[HISS] Ba2AuP, (110) film, about 8 Å thick (on the ordered crystal's own axes), with As for the outermost P: calculated smallest direct gap = 0.762 eV
[r2SCAN+D3(BJ)] Te2As2S [P-1], sheet, 2 layers: calculated smallest direct gap = 0.455 eV
[GGA-PBEsol] HfSiC₂ [Pmc2₁, no. 26] (remark: doubtful: the gap is so narrow that the bands may be crossed or inverted): calculated smallest direct gap = 0.505 eV
[HISS] ZrPd2O6 [P-31m], (11-20) surface, 10.2 Å film: calculated smallest direct gap = 2.604 eV
[r²SCAN] LiSn₃BiTe₅, (112̄0)-oriented film, about 9 Å thick (on the ordered crystal's own axes): calculated smallest direct gap = 0.740 eV
[r²SCAN] InGa₂Al₃P₆ [C2, no. 5], (100) surface plane, 11.7 Å film: calculated smallest direct gap = 1.569 eV
[HSE] In3Ga2P4Sb [Cm], (010) surface, 4.1 Å film: calculated smallest direct gap = 2.392 eV
[HISS] Ga₄GeSb₂Te [I4̄2m, no. 121], (100) surface plane, 15.1 Å film: calculated smallest direct gap = 0.871 eV
[HSE] BaSrSi [F4̄3m, no. 216], (110) surface plane, 10.9 Å film: calculated smallest direct gap = 0.614 eV
[HSE] Pb3SnSe4, (110) film, about 12 Å thick ({100} on the underlying cubic axes), with Ge for the outermost Sn: calculated smallest direct gap = 1.320 eV
[LDA] rubidium pentafluoroantimonate [Cmcm, no. 63], (001) surface plane, 16.9 Å film: calculated smallest direct gap = 4.426 eV
[HSE12s] ordered Mg₀.₅Cd₀.₅Te [Pmc2₁, no. 26], (110) surface plane, 15.8 Å film: calculated smallest direct gap = 2.621 eV
[evGW0@r2SCAN] rock-salt lithium iodide, (110) surface plane, 10.5 Å film: calculated smallest direct gap = 6.270 eV; vs experiment: bulk LiI (rock salt, Fm-3m): band gap = 6.1 eV (mostly low-temperature values)
[HSE] ordered In₀.₅GaAl₀.₅O₃ [C2/c, no. 15], (001) surface plane, 5.2 Å film: calculated smallest direct gap = 3.425 eV
[HISS] ordered Rb₀.₅Li₀.₅Br [P4/nmm, no. 129], (100) surface plane, 10.0 Å film: calculated smallest direct gap = 5.939 eV
[GGA-PBEsol] KClF₂ [R3̄m, no. 166], (112̄0) surface plane, 8.6 Å film: calculated smallest direct gap = 3.209 eV
[r2SCAN+rVV10] ordered WS₁.₅Se₀.₅ [Cm, no. 8]: calculated smallest direct gap = 1.664 eV
[HISS] full-Heusler Ba₂AuSb, (110) surface plane, 14.3 Å film: calculated smallest direct gap = 1.090 eV
[r2SCAN+D4] LaO₂ [Amm2, no. 38]: calculated smallest direct gap = 3.557 eV
[GGA-PBEsol] InBN₂ [I4̄2d, no. 122], (110) surface plane, 4.8 Å film: calculated smallest direct gap = 0.693 eV
[GGA-PBEsol] cubic barium fluoride [Fm3̄m, no. 225], (110) surface plane, 6.5 Å film: calculated smallest direct gap = 5.499 eV; vs experiment: bulk BaF2 (fluorite, Fm-3m): smallest direct gap = 11.0 eV (single crystal, Γ15-Γ1 interband transition, above exciton peak, reflection spectra)
[vdW-DF2] BTO [P2₁/m, no. 11]: calculated smallest direct gap = 3.564 eV; vs experiment: BaTiO3 (tetragonal, P4mm): smallest direct gap = 3.05 eV (single crystal, 298 K, from k^2 extrapolation, optical absorption edge)
[GGA-PBEsol] ordered Mg₀.₅Cd₀.₅S₀.₅Se₀.₅ [Cm, no. 8], (010) surface plane, 10.4 Å film: calculated smallest direct gap = 2.144 eV
[HSE] thallium hexachloroplatinate [Fm3̄m, no. 225], (111) surface plane, 11.2 Å film: calculated smallest direct gap = 3.140 eV
[r²SCAN] yttrium tantalate [Pmn2₁, no. 31], (100) surface plane, 10.6 Å film (remark: doubtful: the cells may differ in a second way, such as a distortion that only some of them made, so their differences needn't come from the stated change): calculated smallest direct gap = 3.264 eV; vs experiment: bulk YTaO4 (C2/c): band gap = 5.0 eV (transmittance)
[mBEEF] Fr2PtI6, (111) film, about 13 Å thick (on the ordered crystal's own axes), with Cs for the outermost Fr: calculated smallest direct gap = 1.248 eV
[GGA-PBEsol] ordered Sr₀.₂Ca₀.₈S [C2/m, no. 12], (010) surface plane, 8.1 Å film: calculated smallest direct gap = 2.295 eV
[HSE] gallium fluoride, (101̄0)-oriented film, about 7 Å thick, with Br for the outermost F: calculated smallest direct gap = 5.137 eV
[HSEsol] Zr₂TiS₃Se₃ [Cm, no. 8], two-dimensional (2D) nanosheet, 2 layers: calculated smallest direct gap = 0.965 eV
[HSE] Sc4GeTe4 [C2/m], (110) surface, 15.1 Å film: calculated smallest direct gap = 0.694 eV
[HISS] Mg₂AgGaSe₄ [I4̄2m, no. 121], (100) surface plane, 14.9 Å film: calculated smallest direct gap = 2.347 eV
[HSE] K₂CdSnS₄ [I4̄2m, no. 121], (001) surface plane, 6.7 Å film: calculated smallest direct gap = 1.593 eV